crystal  space group  case  lab value  functional  remark  average volume per atom [A^3/atom]
TaV2Si6  C222  -  -  GGA-PBEsol  -  13
MgHfPb2O6  F-43m  -  -  GAM  -  15
V2Ni3  Cmcm  -  -  PET-OMat-S (machine-learned potential)  -  12
Pd2Pt13  P-1  -  -  EAM (force field)  -  15
EuSrTi2O6  I-42m  pressure: 6 GPa  -  PET-OMat-S (machine-learned potential)  -  12
ZnSnGeO5  C2/c  -  -  r²SCAN  -  13
Rb2Ag2ZrSe4  C222  -  -  GGA-PBEsol  -  29
Li2PbSnS2Se2  P2  under biaxial strain of -0.75% in the (001) plane  -  r²SCAN  -  24
C5H8Te3  C2/c  -  -  PET-OMAD-S+D3(BJ) (machine-learned potential)  -  13
Ti5C4N  Immm  -  -  r²SCAN  -  10
CuFeS2  I-4  +1.5% uniaxial strain along [001]  unstrained CuFeS2 (I-42d): volume 18.22 Å³/atom (diffraction)  GGA-PBEsol  -  17
WTa6  I4/mmm  -  -  PET-OMat-S (machine-learned potential)  -  18
Zr3WSe6  R-3  -  -  r²SCAN  -  22
Ti2IrAl5  C2/m  -  -  r2SCAN+D3(BJ)-ATM  -  15
YHf3N4  P6_3/mmc  -  -  r2SCAN+SOC  -  12
TaRh2  Cmmm  under biaxial strain of -0.75% in the (100) plane  -  r²SCAN  -  15
FeCo3Ge  Cmcm  -  -  SevenNet-l3i5 (machine-learned potential)  -  12
ordered In0.1Ga0.1Al0.8As0.4P0.6  Pm  under biaxial strain of -1.5% in the (001) plane  -  PET-OMAD-S (machine-learned potential)  -  21
ordered Zn1.5Cd0.5GaNO2  P1  uniaxially strained by -0.75% along [100]  -  r²SCAN  -  12
Ag2HgGeS2Te2  Aem2  -  -  GGA-PBEsol  -  27
RuPdCo  P3m1  -  -  PET-OMat-S (machine-learned potential)  -  13
bcc wolfram  -  uniaxially strained by -0.5% along [110]  unstrained W (Im-3m): volume 15.85 Å³/atom (diffraction)  LDA  -  15
GeH4  I-43m  at 1 GPa  -  PET-MAD-S 1.6+D3(BJ) (machine-learned potential)  -  13
W2MoSe6  P-6m2  at 2 GPa  -  rev-vdW-DF2  -  20
PtSSe  P6_3mc  -  -  LDA  -  19
Au2GaAl2  Cmc2_1  -  -  SevenNet-l3i5 (machine-learned potential)  doubtful: it relaxed to a cell whose proportions differ from the given one's by over 8%  18
K2PbMo2O8  R-3m  -  -  GGA-PBEsol  -  16
La2Cu3ZnSn4  P-4m2  +1.5% biaxial strain in the (001) plane  -  GGA-PBEsol  -  22
Nb3Ti2Mo2  R-3m  -  -  GGA-PBEsol  -  16
ScSi2 (scandium disilicide)  Cmcm  -  ScSi2 (P6/mmm): volume 15.02 Å³/atom (diffraction)  HSE06  -  17
PuO  R-3m  uniaxially strained by +0.8% along [1-100]  -  GGA-PBEsol  -  14
ScP (scandium monophosphide)  P-6m2  uniaxially strained by +3% along [11-20]  unstrained ScP (Fm-3m): volume 18.74 Å³/atom (diffraction)  GGA-PBEsol  -  19